Calculated properties

PBEsol run on AlScInN₃ (space group P2/m) finished: theoretical smallest direct gap = 1.613 eV
HSE06 run on ZnIn₃AsSe₄ (space group P1) finished: theoretical smallest direct gap = 1.674 eV
HISS+SOC run on chalcopyrite ZnSnP2 (space group I-42d) finished: theoretical smallest direct gap = 2.048 eV; vs experimental value: band gap 1.45 eV (298 K)
DD-RSH-CAM run on wolframite-type magnesium molybdate (space group P2/c), pressurized to 6 GPa finished: theoretical smallest direct gap = 5.138 eV; vs experimental value: MgMoO4 (C2/m) at ambient pressure: band gap 4.97 eV (single crystal, optical absorption edge)
r²SCAN run on SnGe₅N₈ (space group F-43m), under biaxial strain of +0.8% in the (001) plane finished: theoretical smallest direct gap = 2.129 eV
PBEsol run on InAl₃Sb₄ (space group Pmm2) finished: theoretical smallest direct gap = 0.935 eV
LDA (VWN) run on Cs₂HgPo₂ (space group C2/m) finished: theoretical smallest direct gap = 0.982 eV
HSE06 run on Cu₂HgSnSeTe₃ (space group Cm) (remark: doubtful) finished: theoretical smallest direct gap = 0.362 eV
LDA run on SrGa2O4 (space group Fd-3m) finished: theoretical smallest direct gap = 2.465 eV
HSE06 run on In₂SnF₄ (space group I4/mmm) finished: theoretical smallest direct gap = 2.769 eV
DD-r²SCANH+SOC run on Sc₂Te₃ (scandium(III) telluride) (space group R-3) finished: theoretical smallest direct gap = 0.781 eV
r²SCAN run on Li₂S (lithium sulfide) (space group Pnma), under biaxial strain of -1% in the (100) plane finished: theoretical smallest direct gap = 4.748 eV
r²SCAN run on RbKS5 (space group Cm) finished: theoretical smallest direct gap = 1.817 eV
HSE06@PBE run on CaZn₂P₂ (space group P-3m1) finished: theoretical smallest direct gap = 1.919 eV
HSE06 run on Ag₂HgBr₂I₂ (space group P1) finished: theoretical smallest direct gap = 2.360 eV
ωB97X run on ilmenite-type magnesium metagermanate (space group R-3) finished: theoretical smallest direct gap = 11.20 eV; vs experimental value: MgGeO3 (Pbca): optical gap 5.68 eV (polycrystal, 295 K, diffuse reflectance)
HSE06+D3 run on YHAt2 (space group P63/mmc) finished: theoretical smallest direct gap = 3.582 eV
HISS run on Ga₄AlAsSb₄ (space group R3m) (remark: doubtful) finished: theoretical smallest direct gap = 0.339 eV
B1WC run on YCuOTe (space group P4/nmm) finished: theoretical smallest direct gap = 2.699 eV
HSE06 run on W₄SeTe₇ (space group Cm) finished: theoretical smallest direct gap = 1.271 eV
B3PW91 run on CS₂ (carbon disulfide) (space group Cmce) finished: theoretical smallest direct gap = 4.521 eV
HSE06 run on NaY2AgSe4 (space group P2/m), at 3 GPa finished: theoretical smallest direct gap = 2.780 eV
GLLB-SC run on CsBr (cesium bromide) (space group P6₃/mmc) finished: theoretical smallest direct gap = 8.475 eV; vs experimental value: CsBr (Pm-3m): band gap 7.5 eV (mean value)
GW (G0W0@r²SCAN) run on N (nitrogen) (space group P-1) finished: theoretical smallest direct gap = 13.75 eV; vs experimental value: N2 (Pa-3): optical gap 8.5 eV (film, 6 K, VUV absorption)